Computed values

Q: What does HSE06+D3(BJ) give for ZnAsS3 (space group C2/m, no. 12)?
A: The computed direct gap E_g,dir is 2.803 eV, the hole conductivity effective mass (directional harmonic mean) is 0.639 m_e, the modulus of rigidity (Hill average) is 23.66 GPa, the Young's modulus E in the Hill approximation is 59.30 GPa and the VRH Poisson's ratio is 0.253.

Task: estimate the PBEsol+D3(BJ) result for BiNO2F6 (space group Cmmm, no. 65) (at 6 GPa).
Answer: computed direct gap E_g,dir 2.097 eV

Q: What does AM05 give for HP3-silicon(IV) sulfide (+2.25% [110] uniaxial strain)?
A: The computed direct gap E_g,dir is 3.293 eV.

Q: What does LDA give for Li2KAsBr6 (space group R-3, no. 148)?
A: The computed direct gap E_g,dir is 3.180 eV.

Q: What does PBE0 give for Al2Ga4As5Sb (space group P3m1, no. 156)?
A: The computed direct gap E_g,dir is 1.433 eV.

Q: What does LDA (VWN) give for CdPb5S6 (space group P-3m1, no. 164)?
A: The computed direct gap E_g,dir is 0.444 eV.

Task: estimate the LDA result for Cs2AgBiBr6 (space group Fm-3m) (at 1 GPa).
Answer: computed direct gap E_g,dir 2.188 eV
When Cs2AgBiBr6 (Fm-3m) is measured, the smallest direct gap is 2.5 eV (film, optical absorption).

Q: What does B1WC give for Ga4CO4 (space group I-4, no. 82) (+1.5% [110] uniaxial strain)?
A: The computed direct gap E_g,dir is 3.333 eV.

Task: estimate the GW (G0W0@HSE06) result for Al5P2AsSb2 (space group R3m, no. 160).
Answer: computed direct gap E_g,dir 1.433 eV

Q: What does r2SCAN give for In2GaAl2As5 (space group Imm2)?
A: The computed direct gap E_g,dir is 1.041 eV.

Task: estimate the evGW@r2SCAN result for SnTi2Sr3O9 (space group P-3m1, no. 164) (-3.6% [11-20] uniaxial strain).
Answer: computed direct gap E_g,dir 5.546 eV

Task: estimate the r2SCAN result for LiZnAs (space group P63/mmc).
Answer: computed direct gap E_g,dir 1.218 eV
When LiZnAs (F-43m) is measured, the band gap is 1.51 eV.

Q: What does PBEsol give for PbTa2O6 (space group P4/mmm) (+2.25% uniaxial strain along [001])?
A: The computed direct gap E_g,dir is 2.561 eV.

Task: estimate the vdW-DF3-opt2 result for Zn3Mg2S2Te3 (space group R3m, no. 160).
Answer: computed direct gap E_g,dir 0.517 eV

Task: estimate the DD-RSH-CAM+SOC result for B2Al2PSb2As (space group C2).
Answer: computed direct gap E_g,dir 0.730 eV

Q: What does SCAN0 give for Cs4SiCN4 (space group C2/m, no. 12)?
A: The computed direct gap E_g,dir is 3.225 eV.